Ca2FeO4 (Cmce)
functional: DFT-r2SCAN
formation energy: -2.55 eV/atom

Al$_8$Ni$_4$Sc (I4/mmm)
functional: DFT-r2SCAN
formation energy: -0.61 eV/atom

Ba$_2$O$_6$PaTl (P2$_1$/c)
functional: DFT-r2SCAN
O$_2$ release energy: 3.04 eV per molecule

O$_2$V(B)
functional: DFT-PBE
volume: 11.4 A^3/atom
experiment: volume 11.42 Å³/atom (diffraction)